DFT results

crystal	space group	system	lab value	functional	remark	magnetic moment [μB/atom]
Mo3ReS4Se4	P-6m2	+2% biaxial strain in (0001), no Poisson relaxation	-	PBE+D3(BJ)	-	0.02
manganese aluminum carbide (Mn2AlC2)	Cmmm	in the Mn2AlB2 lattice	-	GGA-PBE	-	0.59
titanium platinum telluride (TiPtTe4)	P2/m	-	-	WC	-	0.03
Heusler MnNi2Ge	-	-1.5% strain applied along the [001] axis	-	optB88-vdW	-	0.92
Fe-Co-Ni compound Fe8Co7Ni	P4/mmm	+1% biaxial strain in (001), no Poisson relaxation	-	WC	-	2.25
lithium copper manganese oxide (LiCuMn2O4)	P-1	(001)-plane biaxial strain: -1.2%	-	GGA-PBE	-	1.00
iron chromium oxide (FeCrO4)	-	2D sheet, in-plane uniaxial ε = +3%, ⊥ shortest lattice translation, other dimensions kept constant	-	PBE+U	-	1.00
Pt-Ni compound PtNi3	Cmmm	-	Ni0.75Pt0.25 (alloy): saturation moment per atom 0.44 μB	GGA-PBE	-	0.59
W-Co-Cu compound WCo2Cu	P3m1	-	-	GGA-PBEsol	-	0.59
cesium osmium bromide (Cs2OsBr6)	Fm-3m	-	-	DFT-LDA	-	0.23
manganese bismuth sulfide (MnBi2S4)	-	2D sheet	-	DFT-LDA	-	0.71
FeIr3PtNi3	P-4m2	-	-	BLYP	-	0.49
cesium vanadium oxide (Cs4VO4)	C2/c	-	-	PBE+U	-	0.11
L11 NiCu	-	(0001)-plane biaxial strain: +2%	-	DFT-LDA	doubtful	0.00
Fe-Ni compound FeNi2	I4/mmm	-	FeNi2 (alloy, Fm-3m): saturation moment per atom 1.444 μB (2 K, SQUID)	GGA-PBE	-	1.27
Ni2MnFe	P4/mmm	-	-	PW91	-	1.87